Calculated properties

At the GGA-PBE level, Ni4AgAuSn2 in P4/mmm, no. 123 (+1.5% biaxial (001) strain at constant perpendicular cell length) shows a mean NN distance of 2.707 Å, a shortest Ni–X distance (X in the first shell) of 2.703 Å and a maximum first-shell bond length around nickel of 2.718 Å. At the GGA-PBE level, KYHf2O6 in Fm-3m, no. 225 (remark: without LO-TO splitting) shows a highest-frequency Γ mode without LO–TO splitting of 867 cm⁻¹. According to LDA, L12 TaCo3 has an electronic density of states near the Fermi level (within about 0.2 eV) of 0.981 states/eV per atom and an avg. Fermi velocity vF of 2.667 10⁵ m/s. At the r²SCAN level, TiSiO4 in F-43m (on the lattice of GeSiO4) shows a mean NN distance of 1.602 Å and a ⟨dNN⟩ (Ti site, 4-fold coordination) of 1.745 Å. According to GGA-PBE, ordered Ge0.25Si0.75O2 in Cmmm, no. 65 has a calculated Eg^dir of 3.903 eV. According to CHGNet 0.3.0 (machine-learned potential), Ti3P-type Nb3Si in P4_2/n, no. 86 has a V/N of 17.2 Å³/atom. As measured, it has a volume of 16.95 Å³/atom (diffraction). According to LDA, zhangpeishanite (BaFCl) has a hole effective mass mh* harmonically averaged over directions of 1.316 m₀. At the GGA-PBE level, TiPdGe2 in Pmn2_1, no. 31 shows a calculated band gap Eg of 0.00 eV. At the LDA level, ordered MoS1.75Se0.25 in Pm, no. 6 (-4.5% biaxial (001) strain at constant perpendicular cell length) shows a calculated Eg^dir of 0.958 eV. At the GGA-PBEsol level, InBSb2 in P3m1, no. 156 shows a formation energy per atom of 0.44 eV per atom. According to r²SCAN, CoPd3 in P4/mmm, no. 123 (pressurized to 4 GPa) has an electronic density of states near the Fermi level (within about 0.2 eV) of 0.801 states/eV per atom, an avg. Fermi velocity vF of 3.768 10⁵ m/s, a spin polarisation near the Fermi level of -60.67 % and a maximum local spin moment of 2.274 Bohr magnetons. Measurements on CoPd3 (phase not stated) at ambient pressure find an ordered moment of 2 μB (for Co, neutron diffraction). At the PET-MAD-S 1.6 (machine-learned potential) level, InBNSb in R3m shows a compression modulus of 88 GPa. According to r²SCAN, D022 Pd3Ta in I4/mmm has an electronic density of states near the Fermi level (within about 0.2 eV) of 0.339 states/eV per atom and an avg. Fermi velocity vF of 5.611 10⁵ m/s. According to GGA-PBEsol, delta-TaNi3 (uniaxial [001] strain of -3.6%) has a lattice parameter a of 4.240 Å, a unit cell dimension b of 5.111 Å, a cell parameter along the c axis of 4.331 Å, a density of 12.63 g cm⁻³, a mean NN distance of 2.455 Å and a shortest Ni–X distance (X in the first shell) of 2.442 Å. In experiments on TaNi3 (Pmmn), a = 4.24, b = 5.1, c = 4.52 Å (diffraction, on the paper's own axes). According to GGA-PBE, AlBN2 in Cm (remark: without LO-TO splitting) has a highest-frequency Γ mode without LO–TO splitting of 1120 cm⁻¹. At the optB88-vdW level, Sr2TiSnO6 in I4/m, no. 87 (-4.5% biaxial (100) strain at constant perpendicular cell length) (remark: doubtful) shows a hole effective mass mh* harmonically averaged over directions of 1.717 m₀.